{"formula": "Ga2AlPAs2", "sg": "Imm2", "xc": "DFT-LDA", "cell volume per atom [A^3/atom]": 21.6}
{"formula": "monoclinic ZrTiSiGe", "sg": "Pm", "xc": "DFT (PBEsol)", "cell volume per atom [A^3/atom]": 16.4}
{"formula": "tetragonal Pb2TiMoO6", "sg": "P4/mmm", "xc": "DFT (PBEsol)", "E_f [eV/atom]": -2.01}
{"formula": "KSbF6", "sg": "P42/mcm", "case": "at 2.5 GPa", "xc": "WC", "cell volume per atom [A^3/atom]": 15.8}
{"formula": "hexagonal LaAl3C3", "sg": "P6_3/mmc", "case": "at 9 GPa", "xc": "BLYP", "DOS within ~0.4 eV of EF [states/eV per atom]": 0.182}
{"formula": "trigonal LaLuO3", "sg": "P3m1", "case": "-1% biaxial strain in the (0001) plane", "xc": "DFT (PBEsol)", "lowest zone-centre optic mode frequency (negative when imaginary) [cm-1]": 99.44, "average ε∞": 4.775, "long-wavelength refractive index n∞ averaged over polarisation directions": 2.185, "extraordinary minus ordinary refractive index": -0.041}
{"formula": "Pt10AuAlP2", "sg": "Pmmm", "case": "+2.25% biaxial strain in the (001) plane", "xc": "DFT (PBE)", "remark": "doubtful", "DOS within ~0.4 eV of EF [states/eV per atom]": 0.438}
{"formula": "rhombohedral Y3Pt4", "sg": "R-3", "xc": "DFT (r2SCAN)", "DOS within ~0.4 eV of EF [states/eV per atom]": 0.395}
{"formula": "monoclinic BaHgPb", "sg": "C2/m", "case": "+4.5% biaxial strain in the (001) plane", "xc": "DFT (PBE)", "E(ε) − E(0) [meV atom⁻¹]": 22.84, "average of the two in-plane principal stresses (tension taken as positive) [GPa]": 2.098}
{"formula": "hexagonal RbAu4Al6", "sg": "P-6m2", "xc": "DFT (r2SCAN)", "E_f [eV/atom]": -0.37}
{"formula": "trigonal Ta2W3C2N3", "sg": "P3m1", "case": "+1% biaxial strain in the (0001) plane", "xc": "DFT (r2SCAN)", "DOS within ~0.2 eV of EF [states/eV per atom]": 0.155}
{"formula": "tetragonal Ti4Co5Ni", "sg": "P4/mmm", "case": "+1% biaxial strain in the (110) plane", "xc": "DFT (PBEsol)", "cell volume per atom [A^3/atom]": 12.3}
{"formula": "tetragonal YBiV2O8", "sg": "I-4m2", "xc": "DFT (PBEsol)", "cell volume per atom [A^3/atom]": 13.7}
{"formula": "rhombohedral Na5Cl4Br", "sg": "R-3m", "case": "-0.75% biaxial strain in the (0001) plane", "xc": "DFT (PBEsol)", "E(ε) − E(0) [meV atom⁻¹]": 0.574, "average of the two in-plane principal stresses (tension taken as positive) [GPa]": -0.337}
{"formula": "Mo2Ru2CN3", "sg": "P3m1", "xc": "DFT (PBE)", "E_f [eV/atom]": 0.23}
{"formula": "InI", "sg": "Cmcm", "case": "+1.6% uniaxial strain along [010]", "xc": "PET-OMat-S+D3(BJ) (machine-learned potential)", "E(ε) − E(0) [meV atom⁻¹]": 0.828, "uniaxial stress σ (positive in tension) [GPa]": 0.446}
{"formula": "tetragonal Cs2InBiCl6", "sg": "P4/mmm", "case": "+4.5% shear strain between [110] and [001]", "xc": "DFT (PBEsol)", "mean nearest-neighbor separation [angstrom]": 2.927, "minimum first-shell distance around Cl [angstrom]": 2.708, "distance from chlorine to the furthest atom in its first coordination sphere [angstrom]": 2.823}
{"formula": "W3MoO12", "sg": "P4/mmm", "xc": "DFT-LDA", "lowest zone-centre optic mode frequency (negative when imaginary) [cm-1]": -385.2}
{"formula": "trigonal Hg2SSe", "sg": "P3m1", "xc": "DFT (PBEsol)", "remark": "doubtful", "E_f [eV/atom]": -0.22}
{"formula": "cubic Hf3Sn", "sg": "Fm-3m", "xc": "PET-OMat-S (machine-learned potential)", "remark": "without LO-TO splitting", "highest-frequency Γ mode without LO–TO splitting [cm-1]": 148}
{"formula": "PtPdAu6", "sg": "P4/mmm", "case": "+2.4% biaxial strain in the (001) plane, other dimensions held", "xc": "EAM (force field)", "E(ε) − E(0) [meV atom⁻¹]": 19.47, "average of the two in-plane principal stresses (tension taken as positive) [GPa]": 7.370}
{"formula": "Cu2ClI", "sg": "R-3m", "xc": "GFN1-xTB (tight binding)", "calculated smallest direct gap [eV]": 1.004}
{"formula": "pyrochlore Gd2Sn2O7", "case": "-1.5% biaxial strain in the (001) plane", "xc": "DFT (PBE)", "cell volume per atom [A^3/atom]": 13.2}
{"formula": "InSe", "case": "freestanding sheet, +2% uniaxial strain along a shortest lattice vector", "xc": "hybrid DFT (HSE06)", "calculated energy band gap [eV]": 2.32}
{"formula": "NaNi4Sb12", "sg": "Im-3", "xc": "PET-OMat-S (machine-learned potential)", "remark": "without LO-TO splitting", "highest-frequency Γ mode without LO–TO splitting [cm-1]": 200}
{"formula": "β-Li2TiO3", "case": "-1% biaxial strain in the (100) plane", "xc": "PET-MAD-S 1.6 (machine-learned potential)", "cell volume per atom [A^3/atom]": 8.7, "expt.": "unstrained Li2TiO3 (C2/c): volume = 8.86 Å³/atom (diffraction)"}
{"formula": "orthorhombic TaNbCN", "sg": "Pmm2", "case": "+1.2% biaxial strain in the (010) plane", "xc": "DFT (PBE)", "DOS within ~0.2 eV of EF [states/eV per atom]": 0.569, "avg. Fermi velocity vF [10⁵ m/s]": 3.548, "E(ε) − E(0) [meV atom⁻¹]": 6.740, "average of the two in-plane principal stresses (tension taken as positive) [GPa]": 7.831}
{"formula": "Sc3InN4", "sg": "Cmmm", "case": "+1.2% biaxial strain in the (001) plane", "xc": "DFT (PBE)", "directionally averaged hole effective mass (harmonic mean) [m_0]": 0.374, "E(ε) − E(0) [meV atom⁻¹]": 4.204, "average of the two in-plane principal stresses (tension taken as positive) [GPa]": 4.843}
{"formula": "Al4P3As", "sg": "R3m", "case": "-1% uniaxial strain along [1-100]", "xc": "DFT (PBE)", "cell volume per atom [A^3/atom]": 21.4}
{"formula": "Mn2Ni4InSb", "sg": "R-3m", "xc": "DFT (PBE)", "lattice parameter a [angstrom]": 4.289, "unit cell dimension c [angstrom]": 21.00, "D_calc [g/cm³]": 8.656, "mean nearest-neighbor separation [angstrom]": 2.593, "minimum first-shell distance around Mn [angstrom]": 2.589, "distance from manganese to the furthest atom in its first coordination sphere [angstrom]": 3.069}
{"formula": "cubic LuH2", "case": "+0.75% biaxial strain in the (110) plane", "xc": "DFT (PBEsol)", "cell volume per atom [A^3/atom]": 10.3, "expt.": "unstrained LuH2 (Fm-3m): volume = 10.62 Å³/atom (diffraction)"}
{"formula": "hexagonal MoSnS2Te2", "sg": "P-6m2", "case": "at 3 GPa", "xc": "DFT-LDA", "calculated energy band gap [eV]": 0.00}